GGA-PBE run on quartz-type germanium oxide finished: theoretical smallest direct gap = 3.155 eV [experiment: band gap = 6.6 eV (hexagonal, quartz type)]
GGA-PBE run on NiPt3Ge2Si2 [Pm, no. 6], (010) biaxial strain, ε = +1.6% finished: density of states within about 0.2 eV of the Fermi level = 0.310 states/eV per atom, energy relative to the unstrained cell = 4.175 meV/atom, mean in-plane stress, positive in tension = 2.693 GPa
GGA-PBE run on Ga2O3 (gallia) [Ia-3, no. 206], under 10 GPa finished: theoretical band gap = 2.61 eV [experiment: Ga2O3 (monoclinic, C2/m) at ambient pressure: band gap = 4.9 eV]
PBE+D3 run on BiNaF2Cl2 [P4mm, no. 99] finished: volume = 18.0 Å³ per atom
BLYP run on NbNaO2S [P4/mmm, no. 123], under 5 GPa (remark: doubtful) finished: mean electron mass = 0.23 electron masses
GLLB-SC run on Ga3InS4 [P3m1, no. 156], ε_[1-100] = -1.5%, uniaxial finished: theoretical smallest direct gap = 2.322 eV
GGA-PBEsol run on PbCaF4 [R-3m, no. 166], (0001) biaxial strain, ε = +2% (remark: without LO-TO splitting) finished: top optical phonon = 320 cm⁻¹
SevenNet-0 (machine-learned potential) run on PdPt8Fe7 [Cmmm, no. 65] finished: energy of formation = -0.17 eV per atom
GGA-PBE run on hexagonal iron monotelluride, ε_[0001] = +1%, uniaxial finished: density of states within about 0.2 eV of the Fermi level = 0.839 states/eV per atom, mean Fermi velocity = 3.458 10⁵ m/s, spin polarisation near the Fermi level = -9.38 %, largest spin moment on one atom = 1.552 μB [experiment: unstrained FeTe (P4/nmm): ordered moment = 2 μB (for Fe, approximate value, slight excess Fe, neutron diffraction)]
GGA-PBE run on Ga4B3P7 [Cm] finished: mean electron mass = 0.34 electron masses
GGA-PBE run on Ga3FePr [P4/mmm, no. 123] finished: volume = 18.6 Å³ per atom
HSE06@PBE run on Li8GeO6 [R-3, no. 148] finished: theoretical band gap = 5.95 eV
HSE run on GaFe3O6 [R3], on the lattice of InFe3O6 finished: largest spin moment on one atom = 4.181 μB
GGA-PBEsol run on ZrWC [Fmmm] finished: volume = 13.0 Å³ per atom
GGA-PBEsol run on AuLaO2 [R-3m, no. 166], under 10 GPa finished: lattice constant a = 3.730 Å, lattice constant c = 17.41 Å, density = 8.739 g/cm³, mean distance to the nearest neighbour = 2.054 Å, mean distance from the Au site to its 2 nearest neighbours = 1.955 Å
GGA-PBEsol run on Zr2Ti2NbN5 [Immm], at 16 GPa finished: lattice constant a = 3.047 Å, lattice constant b = 4.335 Å, lattice constant c = 15.27 Å, density = 7.264 g/cm³, mean distance to the nearest neighbour = 2.132 Å, shortest distance from Ti to its first shell of neighbours = 2.114 Å
HSE06@PBE run on MgGeO3 (magnesium metagermanate) [R32, no. 155], (11-20) biaxial strain, ε = -1.6% finished: theoretical band gap = 5.07 eV [experiment: unstrained MgGeO3 (Pbca): optical gap = 5.68 eV (polycrystal, 295 K, diffuse reflectance)]
HSE run on ZnMgSe2 [P3m1, no. 156], (0001) biaxial strain, ε = +1.6% finished: theoretical smallest direct gap = 2.471 eV
LDA run on Si2CGe [R3m, no. 160], ε_[0001] = -1.5%, uniaxial finished: density of states at the Fermi level = 0.186 states/eV per atom, mean Fermi velocity = 7.290 10⁵ m/s, energy relative to the unstrained cell = 1.723 meV/atom, uniaxial stress, positive in tension = -2.673 GPa
rev-vdW-DF2 run on Al3B3N5Sb [P3m1, no. 156] (remark: doubtful: the cells may differ in a second way, such as a distortion that only some of them made, so their differences needn't come from the stated change) finished: density of states within about 0.4 eV of the Fermi level = 0.145 states/eV per atom
GGA-PBE run on SiO2 (silicon dioxide) [P2_12_12_1, no. 19], (100) biaxial strain, ε = -0.75% finished: energy relative to the unstrained cell = 0.407 meV/atom, mean in-plane stress, positive in tension = -0.435 GPa
GGA-PBEsol run on MgGeSi2As4 [I-4, no. 82] finished: density = 4.071 g/cm³, mean distance to the nearest neighbour = 2.432 Å, lattice constant a = 6.117 Å, lattice constant c = 9.872 Å, mean distance from the As site to its 2 nearest neighbours = 2.372 Å
GGA-PBEsol run on ZnCd3Se4 [P3m1, no. 156], uniaxial [11-20] strain of +4.5%, laterally clamped (remark: doubtful) finished: energy relative to the unstrained cell = 11.57 meV/atom
GGA-PBEsol run on Ta2NbPO10 [Pmm2] finished: energy of formation = -2.40 eV per atom
LDA run on wurtzite zinc(II) selenide finished: theoretical smallest direct gap = 1.531 eV [experiment: band gap = 2.8 eV (wurtzite, 0 K, direct)]
GGA-PBE run on Mn6IrGe4 [R-3m] finished: net moment = 1.38 μB per atom
MACE-MPA-0 (machine-learned potential) run on Zr5C2O3 [R-3m, no. 166] finished: energy of formation = -1.87 eV per atom
r²SCAN run on NbMnAs2 [P-3m1, no. 164] finished: density of states within about 0.2 eV of the Fermi level = 0.734 states/eV per atom, mean Fermi velocity = 3.345 10⁵ m/s, spin polarisation near the Fermi level = -32.67 %, largest spin moment on one atom = 3.090 μB
PBE+U run on Mn3ZrCa4O12 [Amm2, no. 38] finished: energy of formation = -2.72 eV per atom
LDA run on Mg2GaAlIn2O8 [Pm, no. 6], ε_[001] = +1%, uniaxial finished: mean electron mass = 0.25 electron masses
GGA-PBE run on CuCo [P3m1, no. 156] finished: density of states within about 0.2 eV of the Fermi level = 0.699 states/eV per atom, spin polarisation near the Fermi level = -52.72 %, largest spin moment on one atom = 1.646 μB
PBE+D3(BJ) run on Sb4Se3Te3 [P-1, no. 2] (remark: doubtful: it relaxed to a cell whose proportions differ from the given one's by over 8%) finished: lowest optical phonon at the zone centre (negative if imaginary) = 37.76 cm⁻¹